Q: What does HSE06@PBE give for SiAsCl (Ima2)?
A: The theoretical band gap E_g is 1.7 eV.

Q: What does DFT (PBEsol) give for TiIrCo2Si4 (Pm) (16 GPa)?
A: The theoretical band gap E_g is 0.0 eV.

Q: What does HSE06@PBE give for YAlO3 (yttrium orthoaluminate) (Cm)?
A: The theoretical band gap E_g is 4.1 eV.

Q: What does HSE06@PBE give for wurtzite aluminum phosphide?
A: The theoretical band gap E_g is 2.7 eV.
In experiments on AlP (F-43m), the band gap is 2.45 eV (300 K, indirect).

Task: estimate the GFN1-xTB (tight binding) result for Ge5Si7 (P3m1).
Answer: theoretical band gap E_g 0.2 eV

Q: What does DFT (PBEsol) give for LiAu6Cd (P4/mmm) (+1.5% shear strain between [110] and [001])?
A: The theoretical band gap E_g is 0.0 eV.

Task: estimate the r2SCAN+rVV10 result for TiO2 (titanium dioxide) (P42/nmc).
Answer: theoretical band gap E_g 2.9 eV
In experiments on TiO2 (anatase, I41/amd), the band gap is 3.2 eV.

Task: estimate the HSE06@PBE result for K2SnCl6 (P21/c) (+0.8% biaxial strain in the (010) plane).
Answer: theoretical band gap E_g 4.2 eV